Compound & Symmetry & System & Functional & Remark & Highest spin moment of any atom [μB] & experiment \\
\hline
cubic perovskite SrMnO3 & - & - & WC & - & 2.433 & ordered moment 2.6 μB (cubic, for Mn, 77 K) \\
Cr2Te3 & R-3 & - & HSE & - & 3.290 & Cr2Te3 (P-31c): ordered moment 2.78 μB (for Cr, the largest of three Cr sites, by neutron scattering, on a single crystal) \\
Cr2SiO5 & Cmc21 & - & PBE+U & - & 2.960 & - \\
Eu2GaAl3 & R-3m & -1.5% biaxial strain in the (0001) plane & GGA-PBE & - & 6.706 & - \\
Ni2TlF6 & P42/mnm & - & r²SCAN & - & 1.740 & - \\
NaV6Cu2O12 & P-3 & - & r²SCAN & - & 1.640 & - \\
K2Na2Mn3O6 & P-1 & - & PBE+U & - & 3.740 & - \\
CdMnO2 & C2/m & +1.6% uniaxial strain along [100] & r²SCAN & - & 4.471 & - \\
YbMn2SbBi & P3m1 & - & GGA-PBEsol & 4f moments left out & 3.732 & YbMn2SbBi (alloy, P-3m1): ordered moment 3.5 μB (for Mn, 2 K, neutron diffraction) \\
MnBiS2Cl & C2/m & (001) biaxial strain, ε_∥ = +3%, ε_⊥ = 0 & PBE+U & - & 4.569 & - \\
NiCl2 & P-3m1 & under an applied pressure of 3 GPa & SCAN & - & 1.608 & NiCl2 (R-3m) at ambient pressure: ordered moment 2.11 μB (for Ni) \\
HfVO4 & P-4m2 & - & revTPSS & - & 1.033 & - \\